DFT results

We ran hybrid DFT (HSE06) on stillwellite-type strontium borophosphate and found that its calculated widest gap near the Fermi level is 7.419 eV and its calculated gap between filled and empty levels is 7.419 eV.

We ran DFT (r2SCAN) on the (100) surface plane of tetragonal ZrNi$_2$Al$_5$ in I4/mmm, #139 (slab thickness = 4.0 Å) and found that its density of states within about 0.2 eV of the Fermi level is 0.793 states/eV per atom.

When a substitutional O impurity at the N site in orthorhombic Zr$_4$BN$_2$ in Cmcm, #63 (sublattice concentration 1/12) is calculated with DFT (r2SCAN), the lattice constant a is 3.325 Å, the lattice constant b is 10.73 Å, the lattice constant c is 11.17 Å, the mean distance from the doped site to its 6 nearest neighbours is 2.317 Å and the change in volume per atom is -0.116 %.

We ran GAM on a neutral vacant P site in cristobalite-type PNO in I2$_1$2$_1$2$_1$, #24 (cell size N$_{atoms}$ = 48) and found that its net spin moment of the cell is 1 μB and its largest spin moment on one atom is 0.298 μB.

We ran DFT (r2SCAN) on Co substituting for Fe in NaFeS2O8 in C2/m (1 in 4) (remark: not the ground state) and found that its net spin moment of the cell is 19 μB and its largest spin moment on one atom is 4.088 μB.

When a neutral vacant La site in rhombohedral CaLaPTe in R3m, #160 (cell size N$_{atoms}$ = 28) is calculated with PBEsol+SOC (remark: doubtful: the moment doesn't fit the electron count, so bands are partly filled on this k-mesh), the calculated widest gap near the Fermi level is 0.624 eV and the calculated gap between filled and empty levels is 0.000 eV.

When the (110) surface plane of tetragonal BeSnSb$_2$ in I$\bar{4}$2d, #122 (slab thickness = 14.9 Å) is calculated with DFT-PBEsol, the surface energy is 0.72 J/m².

When trigonal La$_2$Pt$_3$NiIn$_2$ in P3m1, #156 is calculated with hybrid DFT (HSE06), the density of states within about 0.4 eV of the Fermi level is 0.424 states/eV per atom.

We ran WC on a neutral vacant Te site in rhombohedral BaSrTe$_2$ in R$\bar{3}$m, #166 (cell size N$_{atoms}$ = 28) (remark: doubtful: a missing or small moment may come from starting with too little spin, or none) and found that its net spin moment of the cell is 0.000 μB and its largest spin moment on one atom is 0.000 μB.

When monoclinic HfTi$_3$Pd$_4$In$_2$Sb$_2$ in C2, #5 is calculated with DFT-PBEsol, the volume is 19.6 Å³ per atom.

When the (010) surface plane of orthorhombic Ta$_2$WMo$_2$ in Fmm2, #42 (slab thickness = 4.6 Å) is calculated with optB88-vdW, the work function is 4.85 eV.

We ran SevenNet-0 (machine-learned potential) on a neutral La-on-Al antisite defect (4-fold site) in tetragonal LaPd$_2$Al$_2$ in P4/nmm, #129 (30-site supercell, all Δμ = 0 relative to the elemental phases) and found that its formation energy is 1.03 eV.

We ran DFT-PBEsol on L12 Fe3Pt in Pm-3m and found that its volume is 12.4 Å³ per atom. Experiment gives it a volume of 14.49 Å³/atom (diffraction).

We ran hybrid DFT (HSE06) on a neutral vacant Ga site in orthorhombic SrGa$_2$B$_2$O$_7$ in Cmcm, #63 (cell size N$_{atoms}$ = 48) and found that its calculated widest gap near the Fermi level is 2.928 eV, its calculated gap between filled and empty levels is 1.400 eV, its net spin moment of the cell is 3 μB and its largest spin moment on one atom is 0.823 μB.

When a substitutional Au impurity at the Zn site in tetragonal Ti$_3$WZn$_2$ in P4/mmm, #123 (sublattice concentration 1/8) is calculated with DFT (LDA) (remark: doubtful: it includes the strain energy of another functional's geometry), the substitution energy is -0.51 eV.

We ran DFT (r2SCAN) on the (100) surface plane of orthorhombic ScIn$_3$GaN$_5$ in Imm2, #44 (slab thickness = 6.9 Å) (remark: doubtful: the cells may differ in a second way, such as a distortion that only some of them made, so their differences needn't come from the stated change) and found that its electron affinity is 4.30 eV.

We ran r2SCAN+rVV10 on Sb substituting for Pt (next to 3 S and 3 Se) in Pt2SSe3 in P3m1 (1 in 8) and found that its density of states within about 0.4 eV of the Fermi level is 0.256 states/eV per atom.

We ran WC on the (100) surface plane of monoclinic Fe$_{13}$Si$_2$ in C2/m, #12 (slab thickness = 11.3 Å) and found that its net magnetic moment is 1.85 μB per atom.

When V4Fe5Al in P4/mmm is calculated with PET-OMat-S (machine-learned potential) (remark: without LO-TO splitting), the highest zone-center phonon frequency is 376 cm⁻¹.

When a substitutional Pb impurity at the Mo site in cubic Nb$_2$MoRu in Fm$\bar{3}$m, #225 (sublattice concentration 1/8) is calculated with DFT (LDA), the density of states within about 0.4 eV of the Fermi level is 0.672 states/eV per atom.

When hexagonal Ho$_2$Fe$_6$BC$_3$ in P$\bar{6}$m2, #187 is calculated with PET-OMat-S (machine-learned potential), the shear modulus (Hill average) is 136.5 GPa, the Young's modulus (Hill average) is 344.2 GPa, the highest zone-centre vibration of the computed cell is 694.6 cm⁻¹, the energy of mixing from HoFe3B2 and HoFe3C2 in the P6/mmm structure is 4.146 meV/atom, the Poisson's ratio (Hill average) is 0.261 and the longitudinal speed of sound in a polycrystal is 6.667 km/s.

When a substitutional Sb impurity at the Co site in tetragonal dicobalt boride (Co$_2$B) in I4/mcm, #140 (sublattice concentration 1/16) is calculated with DFT (r2SCAN), the substitution energy is 3.04 eV.

When a neutral Au vacancy in Ba2Au in I4/mcm (24-atom cell) is calculated with DFT-PBEsol, the density of states within about 0.4 eV of the Fermi level is 1.074 states/eV per atom.

We ran hybrid DFT (HSE06) on the (100) surface plane of monoclinic In$_3$Ga$_2$Sn$_2$ in C2/m, #12 (slab thickness = 10.2 Å) and found that its calculated band gap is 0.00 eV.